Computed values

- Na32Mn7TaO32 in P1: r²SCAN+U ρ 3.10 g/cm3, ΔE vs. competing phases 37 meV/atom
- TbSb3Se6 in P2_1/m: r²SCAN+rVV10, harmonic lowest zone-center optical phonon frequency from r2SCAN (imaginary modes shown as negative) 32 cm^-1, highest optical phonon frequency at the Gamma point calculated with r2SCAN without LO/TO splitting 227 cm^-1, lowest cell-doubling phonon frequency (r2SCAN, negative if imaginary) 13 cm^-1, largest imaginary phonon frequency (r2SCAN, given as negative, 0 if none) 0 cm^-1, highest r2SCAN phonon frequency 229 cm^-1, ⟨ωph⟩ (r2SCAN) 121 cm^-1
- Hf6Pb2Si in P-62m: r2SCAN ρ 13.01 g/cm3, ΔE vs. competing phases -44 meV/atom, cohesive energy 5.78 eV atom⁻¹, total density of states (TDOS) at EF 0.37 per eV per atom
- CoTi2S4 in C2/m, (201) slab: r2SCAN (remark: on (201), nearest to S and Ti) adsorption energy ΔE_ads of NH3 dissociated into neighboring fragments, calculated with r2SCAN 0.39 eV
- Cd4SeS3 in Pmn2_1: HSE06+D3 magnetic moment per atom 0.00 μB per atom
- CsDyBeTe3 in Cmcm, (011) slab: r2SCAN γ_surf 0.29 J m-2
- Y3RuGe3 in C2/m: r2SCAN volume per atom 21.2 Å³ per atom
- LiGdTe2 in R-3m, (10-17) slab: r2SCAN γ_surf 0.32 J m-2
- TiGeO4 in Cmmm: r2SCAN magnetic moment per atom 0.00 μB per atom
- CoNb4Se8 in P6_3/mmc: r2SCAN magnetic moment per atom 0.00 μB per atom
- BeAl2SiN4 in Pc: HSE06 with spin-orbit coupling where it matters, at 300 K electron density-of-states effective mass (HSE06) 0.84 m0
- K2B2Se7 in C2/c: the study of doping limits (r²SCAN, against HSE06's band edges) n-type doping limit below the CBM 0.71 eV
- Ba8Ge7O21(SO3) in P1: HSE06 calculated E_gap with SO coupling 4.70 eV, ρ 4.86 g/cm3, ΔE vs. competing phases 78 meV/atom
- Cd5TeSe4 in I-4: an optimally tuned hybrid with spin-orbit coupling calculated bandgap 1.72 eV [experiment: CdSe0.8Te0.2 (alloy, P63mc): band gap = 1.56 eV (film, optical absorption)]
- Hg7Cd8OsTe8Se8 in P1: r²SCAN+rVV10 volume per atom 30.9 Å³ per atom
- Hf2Zr2N3 in C2/m: r²SCAN+rVV10 formation enthalpy -1.76 eV atom⁻¹
- SrSbSe2F in P4/nmm, interstitial Zn: the study of a defect (r²SCAN+rVV10, against HSE06's band edges) E_form (mid-gap Fermi level, growth conditions favoring the defect) 0.34 eV, interstitial formation energy at mid-gap (elemental reference) -0.82 eV
- MnNi5 in Cmmm, H interstitial: r2SCAN binding energy of an extra hydrogen atom to the host lattice -0.06 eV, ΔV on adding one H atom 2.2 Å^3, change in the cell's net magnetic moment due to a single hydrogen interstitial -0.13 Bohr magnetons, drop in the cell's total magnetization with one H atom added 0.13 Bohr magnetons
- Ag2HgSnSe4 in Pmn2_1: HSE06 calculated minimum direct band gap 0.43 eV, calculated E_gap with SO coupling 0.38 eV
- HfTaN3 in Pnma, Lu on Hf's site: the study of a defect (r²SCAN, against HSE06's band edges) E_form (mid-gap Fermi level, growth conditions favoring the defect) 1.78 eV, mid-gap defect formation energy minimised over sites and allowed chemical potentials 1.78 eV
- Mn3WO6 in R-3, (01-12) slab: r²SCAN+U+rVV10 γ_surf 1.13 J m-2
- Ti7V(CO3)16 in P-1: r2SCAN ρ 2.69 g/cm3, ΔE vs. competing phases 51 meV/atom, cohesive energy 6.04 eV atom⁻¹
- TaGa2 in P6_3/mmc: r2SCAN magnetic moment per atom 0.00 μB per atom
- Ti4GeSi7C in I212121, no spin: r2SCAN volume per atom 13.3 Å³ per atom
- Fe3Co7 in C2/m: r2SCAN ρ 8.57 g/cm3, ΔE vs. competing phases 17 meV/atom, cohesive energy 4.82 eV atom⁻¹, total density of states (TDOS) at EF 0.71 per eV per atom
- MgAg3In3 in Ia-3d: r2SCAN magnetic moment per atom 0.00 μB per atom
- Sr2P2Se6 in P2_1/c: an estimate of Ce³⁺'s light (r²SCAN+U ΔSCF and a learned potential's force constants) Ce(III) luminescence Stokes shift (est.) 0.34 eV, estimated FWHM of each of the two Ce³⁺ emission bands at 300 K 222 meV
- Y4Mg3Sn in R-3m: r²SCAN+rVV10 (remark: 65% if the elements aren't told apart) percentage of total facet area from the dominant form in the equilibrium morphology 34 %
- PbYF5 in C2/c: r2SCAN formation enthalpy -3.66 eV atom⁻¹
- BaNi2Ge2 in I4/mmm, (001) slab, spin-paired calculation: r2SCAN WF 1.29 eV
- mullite-type Bi2Al4O9: G0W0@r²SCAN (with r²SCAN's spin-orbit coupling added) calculated Eg^dir (G0W0+SOC) 4.82 eV, calculated difference between the direct and fundamental band gaps (G0W0+SOC) 0.00 eV
- MgGaVO4 in P4122: r²SCAN+U calculated minimum direct band gap 1.55 eV, calculated E_gap with SO coupling 1.48 eV